First-principles data

SnC (P63mc), neutral C vacancy (site 1 of 2), 32-atom cell, Sn-rich; r²SCAN (remark: doubtful: it includes the strain energy of another functional's geometry); formation energy E_f 2.3 eV
HfTiGe2Si2 (F222); r²SCAN (remark: doubtful: it includes the strain energy of another functional's geometry); heat of formation -0.4 eV atom⁻¹
orthorhombic Sb2Se3 (Pnma), two-dimensional structure, 1-layer; PBE0@PBE; calculated lowest direct bandgap 2.008 eV; vs measured: bulk Sb2Se3 (orthorhombic, Pnma): smallest direct gap 1.17 eV (298 K)
LiZnN (F-43m); PBE; heat of formation -0.3 eV atom⁻¹; vs measured: formation enthalpy -137 kJ/mol (powder, high-temperature oxide melt drop solution calorimetry)
V2RuCoSi2 (Pmn2_1); PBE; heat of formation -0.5 eV atom⁻¹
orthorhombic PtSi (Pnma); PBEsol; a 5.584 Å; cell parameter along the b axis 3.607 Å; unit-cell parameter c 5.912 Å; vs measured: a = 5.61, b = 3.6, c = 5.95 Å (powder, X-ray diffraction, on the paper's own axes)
InGa3P2As2 (Cm), (010) surface, thickness t = 4.0 Å; PBEsol; valence band maximum below the vacuum level 5.4 eV
LaYNb2O8 (C2), neutral interstitial Li atom (Li_i), 24-atom host supercell; PBEsol; maximum host-atom displacement 0.172 Å
Ga2PAs (P3m1), (11-20) surface, thickness t = 7.8 Å; PBEsol; electron affinity (EA) 3.9 eV
CoCu (C2/m), (100) surface, thickness t = 4.0 Å; PBEsol; net magnetic moment μ 0.8 μB per atom
TiSiC2 (P6_3mc), Zr replacing Ti (ZrTi), substituted fraction x = 1/8; PBE; calculated width of the largest electronic gap close to E_F 1.100 eV; calculated HOMO-LUMO gap 1.100 eV
Hg2SSe (P3m1), (11-20) surface, thickness t = 6.4 Å; LDA; calculated lowest direct bandgap 1.183 eV